formula & symmetry & case & method & remark & result & experiment \\
\hline
MnSnSe$_3$ & R3, No. 146 & - & MACE-MPA-0 (machine-learned potential) & - & enthalpy of formation -0.39 eV/atom & - \\
cubic double perovskite BYNO & - & biaxially strained by +0.75% in the (110) plane & PBE & - & volume per atom 15.5 Å³/atom & unstrained Ba2YNbO6 (Fm-3m): volume 14.99 Å³/atom (diffraction) \\
Zr$_6$AlSiC$_4$ & P$\bar{6}$m2, No. 187 & - & WC & - & volume per atom 15.3 Å³/atom & - \\
MnRuPt$_2$Ni$_4$ & Pmm2, No. 25 & - & PET-OMat-S (machine-learned potential) & - & B$_0$ 177 GPa & - \\
NiMnFe₂B₄ & Pm & - & MACE-MPA-0 (machine-learned potential) & - & enthalpy of formation -0.36 eV/atom & - \\
Ge$_3$Si$_2$C & P3m1, No. 156 & - & GFN1-xTB (tight binding) & - & volume per atom 19.9 Å³/atom & - \\
Hf$_4$PtMg & C2/m, No. 12 & - & r2SCAN & - & enthalpy of formation -0.37 eV/atom & - \\
HfNb2C3 & C2/m & C2/m order with 44% unlike pairs & PBE & - & density of states N(E) averaged over approximately E$_F$ ± 0.4 eV 0.323 states/eV per atom & - \\
AgLiS & Cmcm, No. 63 & - & HSE06@PBE & - & calculated E$_g$ 2.28 eV & - \\
cadmium antimonide & F$\bar{4}$3m, No. 216 & - & PBE & - & volume per atom 35.0 Å³/atom & CdSb (Pbca): volume 28.46 Å³/atom (diffraction) \\
Mg$_2$TiGeO$_6$ & R3, No. 146 & - & RPBE & doubtful & CBM effective mass 2.35 mₑ & - \\
Be$_3$MgO$_4$ & I$\bar{4}$2m, No. 121 & - & PBE+D3(BJ) & doubtful & m$_h$* (harmonic average over directions) 1.103 mₑ & - \\
ScAlO3 & Pm-3m & - & PBEsol & - & volume per atom 9.4 Å³/atom & ScAlO3 (Pnma): volume 9.30 Å³/atom (293 K, diffraction) \\
Mg$_2$ZnO$_3$ & P$\bar{3}$m1, No. 164 & - & RPBE+D4 & - & volume per atom 9.6 Å³/atom & - \\
W$_4$S$_5$Se$_3$ & Pm, No. 6 & biaxially strained by +3% in the (001) plane & r2SCAN+D3(BJ) & - & m$_h$* (harmonic average over directions) 0.621 mₑ; strain energy 27.92 meV/atom; mean biaxial stress (tension positive) 7.595 GPa & - \\
titanium orthosilicate & Cmmm, No. 65 & - & HSE03 & - & calculated smallest direct gap 2.311 eV & - \\
TiVO$_4$ & I$\bar{4}$m2, No. 119 & - & MACE-MPA-0 (machine-learned potential) & - & elastic tensor component C$_{11}$ 193.2 GPa; elastic tensor component C$_{12}$ 223.7 GPa; elastic tensor component C$_{13}$ 133.6 GPa; elastic tensor component C$_{33}$ 183.8 GPa; elastic tensor component C$_{44}$ 9.77 GPa & - \\
2H-gallium(II) sulfide & - & biaxially strained by +3% in the (0001) plane & PBEsol+D3(BJ) & - & volume per atom 21.5 Å³/atom & unstrained GaS (P63/mmc): volume 21.57 Å³/atom (diffraction) \\
HfTi$_3$O$_8$ & Immm, No. 71 & biaxially strained by +2.4% in the (001) plane & PBE & - & m$_h$* (harmonic average over directions) 2.451 mₑ; strain energy 21.04 meV/atom; mean biaxial stress (tension positive) 12.28 GPa & - \\
In2AlGaSbAs3 & R3m & - & MACE-MPA-0 (machine-learned potential) & - & volume per atom 28.3 Å³/atom & - \\
AuMnC$_2$O$_6$ & R$\bar{3}$, No. 148 & P = 5 GPa & MACE-MPA-0 (machine-learned potential) & - & volume per atom 11.1 Å³/atom & - \\
MoW$_2$O$_9$ & Cmmm, No. 65 & -1.5% strain applied along the [001] axis & PBE0 & - & calculated E$_g$ 2.02 eV & - \\
HZO & Pc, No. 7 & biaxially strained by +1% in the (001) plane & PBEsol & doubtful & CBM effective mass 2.15 mₑ & - \\
Ga$_4$S$_2$SeTe & P3m1, #156 & under biaxial strain of +1.5% in the (0001) plane, other dimensions fixed & rVV10 & - & average nearest-neighbor distance 2.495 Å; smallest first-neighbour distance of sulfur 2.450 Å; maximum distance from S to its first-shell neighbors 2.454 Å & - \\